Computed values

Formula, Space group, Case, observed, Functional, Remark, Result
CdI2, -, "Hg on the Cd site (HgCd) in a sheet, 1 in 12", -, r2SCAN, -, lattice constant a 4.291 Å; height between the outermost atoms 3.446 Å; mean distance from the doped site to its 6 nearest neighbours 3.040 Å; change in area per atom 0.146 %
Tl2ZrSe3, P21/m, -, -, r2SCAN, -, energy of formation -1.07 eV per atom
SrPt3P, C2/m, "neutral Ar at an interstitial site (Ar_i), 30-atom cell, from the pure elements", -, rev-vdW-DF2, doubtful: it includes the strain energy of another functional's geometry, defect formation energy 4.62 eV
Ba2AgZn3, Fmmm, "Au on the Ag site (AuAg), 1 in 4", -, HSE06, -, density of states within about 0.4 eV of the Fermi level 0.610 states/eV per atom
Fe6Co2N(101) slab, I4/mmm, 12.3 Å film, -, PBEsol+DMFT, -, theoretical band gap 0.00 eV
CdZn3Se4, P-4m2, -, "CdZn3Se4 (alloy, F-43m): band gap = 2.46 eV (film, 15 K, photoluminescence)", HSE06, -, theoretical widest gap near the Fermi level 2.042 eV; theoretical gap between filled and empty levels 2.042 eV
MnFe5Co6, Immm, "neutral Fe vacancy (site 2 of 3), 24-atom cell, from the pure elements", -, r2SCAN, -, defect formation energy 3.27 eV
Au2Cu, I4/mmm, "(001) surface, 5.7 Å film", -, LDA, -, density of states within about 0.2 eV of the Fermi level 0.291 states/eV per atom
Ir3InB, R-3m, "Tl on the In site (TlIn), 1 in 7", -, r2SCAN, -, lattice constant a 5.863 Å; lattice constant c 7.176 Å; mean distance from the doped site to its 12 nearest neighbours 2.969 Å; change in volume per atom 0.383 %
Ba2SrSb2, P-3m1, -, -, r2SCAN, -, energy of formation -1.23 eV per atom
Hf3ZrC4, P4/mmm, "Ta substituting for Hf (site 1 of 2), 1 in 12", -, r2SCAN, -, lattice constant a 3.285 Å; lattice constant c 9.290 Å; mean distance from the doped site to its 6 nearest neighbours 2.275 Å; change in volume per atom -0.835 %
TiTa2Ru4Al, P4/mmm, -, -, r2SCAN+SOC, -, density of states within about 0.2 eV of the Fermi level 0.509 states/eV per atom
Ca2SCl2, R-3m, "sheet, 3 layers", -, rev-vdW-DF2, -, electron affinity 3.60 eV
SnGe11, P-4m2, "Al on the Ge site (AlGe) (site 1 of 6), 1 in 44", -, r2SCAN, -, lattice constant a 4.064 Å; lattice constant c 17.31 Å; mean distance from the doped site to its 4 nearest neighbours 2.464 Å; change in volume per atom 0.159 %
Al2BAs3, Imm2, "(010) surface, 22.8 Å film", -, HSE06, -, theoretical band gap 1.30 eV
MnCu2In, Fm-3m, "(110) surface, 8.6 Å film", -, r2SCAN, -, net moment 1.06 μB per atom